Computed values

When HfZrO4 in P21/m is calculated with PBEsol, the avg. NN distance at the Zr site (5 neighbors) is 2.097 Å.
We ran r2SCAN on monoclinic ordered Ta0.2Nb0.8N in C2/m and found that its cell volume per atom is 11 Å³ per atom.
We ran GFN1-xTB (tight binding) on tetragonal Ge3Si2Sn in I-4m2 (+3% biaxial strain in the (001) plane) and found that its strain energy is 12.67 meV/atom and its average in-plane stress (tensile positive) is 2.684 GPa.
When rhombohedral NiRuSi4 in R-3m is calculated with PBE, the D_calc is 5.267 g/cm^3, the average nearest-neighbor distance ⟨dNN⟩ is 2.375 Å, the unit-cell edge length a is 3.902 Å, the lattice parameter c is 19.52 Å and the avg. NN distance at the Ni site (8 neighbors) is 2.378 Å.
When TiSn3S4Te4 in R3m (-2.4% biaxial strain in the (0001) plane) is calculated with PBEsol, the strain perpendicular to the (0001) plane is 1.283 %.
When L12 AuCu3 (+2.25% shear strain between [110] and [001]) is calculated with LAK, the density of states N(E) averaged over approximately EF ± 0.2 eV is 0.269 states/eV per atom and the avg. Fermi velocity vF is 9.190 10⁵ m/s.
When trigonal CN4Ta4W in P3m1 is calculated with PBEsol, the cell volume per atom is 11 Å³ per atom.
We ran PBE on GaAlP2 in P-4m2 (+1% biaxial strain in the (001) plane) and found that its strain energy is 1.589 meV/atom and its average in-plane stress (tensile positive) is 1.270 GPa.
We ran LDA on Fe2CoPd3Ni2 in Pmmm (+1.5% biaxial strain in the (100) plane) and found that its maximum first-shell Pd–neighbour separation r_max is 2.665 Å and its strain perpendicular to the (100) plane is -1.868 %.
When a 2D sheet of Mo2NbS5Se3W (-1% biaxial strain in its plane) is calculated with PBE, the density of states N(E) averaged over approximately EF ± 0.2 eV is 0.394 states/eV per atom, the strain energy is 3.316 meV/atom and the average in-plane stress σ2D (+ tensile, − compressive) is -1.471 N/m.
When trigonal HgInPt in P3m1 is calculated with r2SCAN, the density of states N(E) averaged over approximately EF ± 0.2 eV is 0.361 states/eV per atom.
We ran PBE on GdPtHgZn in F-43m and found that its D_calc is 12.50 g/cm^3, its average nearest-neighbor distance ⟨dNN⟩ is 2.988 Å, its unit-cell edge length a is 6.900 Å and its avg. NN distance at the Zn site (8 neighbors) is 2.988 Å.
When orthorhombic Br2Ca in Pnnm (on the lattice of CaCl2) is calculated with PBEsol0, the calculated smallest valence-to-conduction band gap at the same k-point is 6.265 eV.
When monoclinic ordered CoGe0.25Si0.75 in P21 (+1.2% uniaxial strain along [010]) is calculated with r2SCAN, the density of states N(E) averaged over approximately EF ± 0.4 eV is 0.506 states/eV per atom, the strain energy is 1.121 meV/atom and the stress along the uniaxial loading direction (positive for tension) is 2.758 GPa.
When tetragonal KMgSb in P4/nmm (-4.5% biaxial strain in the (001) plane, other dimensions held) is calculated with LDA, the lowest zone-center optical phonon frequency (negative if imaginary) is 78.81 cm-1, the average electronic part of the relative permittivity is 7.756 and the zero-frequency electronic refractive index (directional average) is 2.785.
We ran PBEsol on tetragonal perovskite O3PbTi (remark: doubtful: it relaxed to a cell whose proportions differ from the given one's by over 8%) and found that its calculated energy band gap is 1.6 eV.
When Pd5CdAs in P4/mmm (-1.5% uniaxial strain along [001]) is calculated with MACE-MPA-0 (machine-learned potential), the cell volume per atom is 17 Å³ per atom.
We ran SevenNet-0+D3(BJ) (machine-learned potential) on orthorhombic ordered CuIn0.5Al0.5O2 in Imm2 and found that its lowest zone-center optical phonon frequency (negative if imaginary) is 26.17 cm-1.
When monoclinic LiYO2 in P21/c (+2.4% biaxial strain in the (001) plane, other dimensions held) is calculated with PBE, the strain energy is 10.32 meV/atom and the average in-plane stress (tensile positive) is 5.332 GPa.
We ran PBE+D3(BJ) on trigonal Ga6In6S2Se9Te in P31m and found that its calculated smallest valence-to-conduction band gap at the same k-point is 0.571 eV.
We ran PBEsol on orthorhombic Al2NiRu in Cmmm (+2% uniaxial strain along [100]) and found that its unit-cell edge length a is 5.853 Å, its b lattice parameter is 11.51 Å, its lattice parameter c is 3.005 Å, its D_calc is 7.015 g/cm^3, its average nearest-neighbor distance ⟨dNN⟩ is 2.515 Å and its shortest Ni–neighbor distance in the first coordination shell is 2.515 Å.
When tetragonal BaPbSe6Sn2 in P4/mmm is calculated with LAK (remark: doubtful), the density of states N(E) averaged over approximately EF ± 0.2 eV is 0.345 states/eV per atom.
We ran SevenNet-0 (machine-learned potential) on Y2Si3P4O3 in P-421m and found that its lowest zone-center optical phonon frequency (negative if imaginary) is 67.28 cm-1.
We ran PBEsol on YNbO4 in P-4m2 (at 5 GPa) (remark: doubtful) and found that its electron band mass is 0.59 m_0.
We ran HSE06 on 1T-Se2Ti (at 3 GPa) and found that its calculated energy band gap is 0.0 eV. In the lab, Se2Ti (P-3m1) at ambient pressure shows a band gap of 0.07 eV.
We ran PBE on monoclinic OTi (-2% biaxial strain in the (001) plane) (remark: doubtful: the average over energy may be far from the value at the Fermi level itself, and can even change the other way) and found that its density of states N(E) averaged over approximately EF ± 0.2 eV is 0.337 states/eV per atom.
When θ-Al2O3 in C2/m (-3% biaxial strain in the (001) plane, other dimensions held) is calculated with SevenNet-0+D3(BJ) (machine-learned potential), the strain energy is 22.86 meV/atom and the average in-plane stress (tensile positive) is -13.44 GPa.
When MoFe2B4 in Immm (+1.5% uniaxial strain along [001], other dimensions held) is calculated with LDA (VWN), the net magnetic moment μ is 0.2 μ_B/atom.
When Cd2SeTe in R3m (+1.5% biaxial strain in the (0001) plane) is calculated with Stillinger-Weber (force field), the cell volume per atom is 31 Å³ per atom.
When tetragonal BaO6PbTi2 in P4/mmm (-2.25% biaxial strain in the (001) plane, other dimensions held) is calculated with PBE, the calculated smallest valence-to-conduction band gap at the same k-point is 1.992 eV.
When monoclinic ordered Ga0.5Al1.5O3 in Pm is calculated with PBEsol, the E_f is -2.7 eV per atom.
We ran MACE-MPA-0 (machine-learned potential) on trigonal Al3NiRu2 in P-3m1 and found that its cell volume per atom is 13 Å³ per atom.